Q: What does SevenNet-l3i5 (machine-learned potential) give for Sc₅As₄Se [Immm]?
A: The bulk modulus is 80 GPa.

Task: estimate the DFT-PBEsol result for VCoGe [P42/mmc].
Answer: calculated band gap 0.00 eV

Q: What does DFT-HSE06 give for LaMoN₃ [P2₁/m] ((001) plane strained biaxially by -2%)?
A: The lattice constant a is 5.670 Å, the lattice constant b is 3.798 Å, the lattice constant c is 8.004 Å, the density is 5.592 g/cm³, the mean distance to the nearest neighbour is 1.967 Å and the shortest distance from La to its first shell of neighbours is 2.467 Å.

Q: What does DFT-PBEsol give for strontium gallate [Pnma]?
A: The electron effective mass is 0.27 electron masses.

Task: estimate the DFT-r2SCAN result for SrCu₃Al₂ [P6/mmm].
Answer: density 5.390 g/cm³, mean distance to the nearest neighbour 2.639 Å, lattice constant a 5.448 Å, lattice constant c 3.982 Å and mean distance from the Cu site to its 8 nearest neighbours 2.631 Å

Task: estimate the r2SCAN+rVV10 result for Ca₂MoRuO₆ [C2/m] (remark: doubtful: it includes the strain energy of another functional's geometry).
Answer: formation energy -2.39 eV per atom

Q: What does HLE16 give for BaSeCl [Immm]?
A: The mean electronic relative permittivity is 3.068 and the long-wavelength refractive index (mean over directions) is 1.752.

Task: estimate the DFT-r2SCAN result for CdAg₃ [C2/m].
Answer: density of states within about 0.2 eV of the Fermi level 0.242 states/eV per atom, mean Fermi velocity 13.10 10⁵ m/s and energy relative to the Pm-3m structure 8.55 meV/atom

Q: What does DFT-PBEsol give for NbRuMo₄ [Cmmm]?
A: The density of states within about 0.2 eV of the Fermi level is 0.904 states/eV per atom, the shear modulus (Hill average) is 106.8 GPa, the Young's modulus (Hill average) is 282.6 GPa, the Poisson's ratio (Hill average) is 0.324, the longitudinal speed of sound in a polycrystal is 6.268 km/s and the transverse speed of sound in a polycrystal is 3.202 km/s.

Task: estimate the DFT-PBEsol result for CdMn₂Rh₃ [P4/mmm].
Answer: magnetic moment 1.25 μB per atom

Q: What does r2SCAN+D3(BJ) give for C₂H₈ClN₅O [P1̄] (-4.5% strain along the [001] axis, no transverse cell relaxation)?
A: The mean distance to the nearest neighbour is 1.137 Å, the shortest distance from N to its first shell of neighbours is 1.015 Å and the longest distance from N to its first shell of neighbours is 1.386 Å.

Q: What does DFT-r2SCAN give for CrPd5Te [P4/mmm] (at 16 GPa)?
A: The lattice constant a is 3.854 Å, the lattice constant c is 7.295 Å, the density is 10.91 g/cm³, the mean distance to the nearest neighbour is 2.631 Å, the shortest distance from Te to its first shell of neighbours is 2.600 Å and the longest distance from Te to its first shell of neighbours is 2.600 Å.

Q: What does SevenNet-0 (machine-learned potential) give for NbTa₅Mo₆ [Immm]?
A: The volume is 16.9 Å³ per atom.

Task: estimate the PET-OMat-S (machine-learned potential) result for Mn₂FeGe₃ [Cmmm] (remark: without LO-TO splitting).
Answer: highest zone-center phonon 306 cm⁻¹

Task: estimate the DFT-PBEsol result for Be2Zn3Se2Te3 [R3m].
Answer: hole mass (harmonic mean over directions) 0.272 m_e

Task: estimate the SevenNet-l3i5 (machine-learned potential) result for Re₃FePdNi₃ [P4mm].
Answer: shear modulus (Hill average) 65.78 GPa, Young's modulus (Hill average) 183.6 GPa, elastic constant C11 456.8 GPa, elastic constant C12 257.7 GPa, elastic constant C13 204.7 GPa and elastic constant C33 400.7 GPa

Task: estimate the rVV10 result for C₂H₁₈CdN₂O₁₂S₂ [P1̄].
Answer: volume 9.1 Å³ per atom
Measurements on it find a volume of 9.09 Å³/atom (293 K, diffraction).

Task: estimate the HSEsol+SOC result for Mg₂TlAl₂ [P2/m].
Answer: calculated band gap 0.00 eV

Q: What does MACE-MPA-0 (machine-learned potential) give for YMn₂Co₂ [I4/mmm] ((110) plane strained biaxially by +0.5%)?
A: The volume is 15.7 Å³ per atom.

Task: estimate the LAK result for VCoFe [P4/nmm] (remark: doubtful).
Answer: density of states within about 0.2 eV of the Fermi level 0.732 states/eV per atom, spin polarisation near the Fermi level -53.15 % and largest spin moment on one atom 2.814 μB

Task: estimate the rVV10 result for TaSn₄S₆Se₄ [P3m1].
Answer: lowest optical phonon at the zone centre (negative if imaginary) 14.20 cm⁻¹

Task: estimate the DFT-PBEsol result for BaPt₂Si [P6₃/mmc].
Answer: volume 22.2 Å³ per atom

Task: estimate the MACE-MPA-0 (machine-learned potential) result for alpha-elemental tin (under +4.5% shear between [001] and [110]).
Answer: energy relative to the unstrained cell 2.719 meV/atom and shear stress 0.539 GPa

Q: What does DFT-HSE06 give for Ga₆AlN₂As₅ [Cm]?
A: The shortest distance from Ga to its first shell of neighbours is 2.004 Å and the longest distance from Ga to its first shell of neighbours is 2.446 Å.

Task: estimate the DFT-HSE06 result for antiperovskite Ca₃SnO [Pm3̄m] (+1.5% strain along the [111] axis, no transverse cell relaxation) (remark: doubtful).
Answer: calculated band gap 0.47 eV

Q: What does DFT-PBEsol give for RuNi5 [Amm2] (+3.6% biaxial strain in the (010) plane, other dimensions held)?
A: The magnetic moment is 0.61 μB per atom.

Q: What does DFT-r2SCAN give for In₂GaP₂As [Immm] (P = 20 GPa)?
A: The volume is 17.1 Å³ per atom.

Q: What does PET-MAD-S 1.6 (machine-learned potential) give for TiNbMo₁₄ [Cmmm] ([001] axis strained uniaxially by +1.5%)?
A: The energy relative to the unstrained cell is 2.512 meV/atom and the uniaxial stress, positive in tension is 3.416 GPa.

Task: estimate the TM result for RuTi₃Al₄ [P4/mmm] (using the RuCu₃Al₄ cell parameters).
Answer: density of states within about 0.2 eV of the Fermi level 0.781 states/eV per atom

Q: What does TM give for rock-salt calcia [Fm3̄m]?
A: The volume is 13.9 Å³ per atom.
In the lab, CaO (Fm-3m) shows a volume of 13.92 Å³/atom (298 K, diffraction).

Task: estimate the vdW-DF2 result for Hf₂VS₆ [R3̄] (P = 3 GPa).
Answer: magnetic moment 0.12 μB per atom

Task: estimate the RPA@r2SCAN result for In₂B₂As₃P [Fmm2].
Answer: formation energy 0.07 eV per atom